SnVGe2 (Pmm2) by DFT (PBE) -> atomic volume 23.6 Å³ per atom
Cd2Hg2SeTe3 (R3m), +0.75% (0001) biaxial strain by DFT (PBE) -> atomic volume 35.3 Å³ per atom
ordered CdSe0.75Te0.25 (P3m1) by DFT (PBE) -> atomic volume 31.1 Å³ per atom
B2 CoGa (Pm-3m) by vdW-DF -> atomic volume 12.7 Å³ per atom; vs experimental value: volume = 11.92 Å³/atom (diffraction)
SnSi2Ge3 (P3m1) by DFT-LDA -> atomic volume 23.0 Å³ per atom
Hg2SeTe (P-4m2), -3% uniaxial strain along [001] by AM05 -> atomic volume 31.9 Å³ per atom
Ge3C (P-4m2) by DFT (PBEsol) -> atomic volume 16.8 Å³ per atom
Ge2As2STe4 (Cm) by DFT (PBEsol) -> atomic volume 26.3 Å³ per atom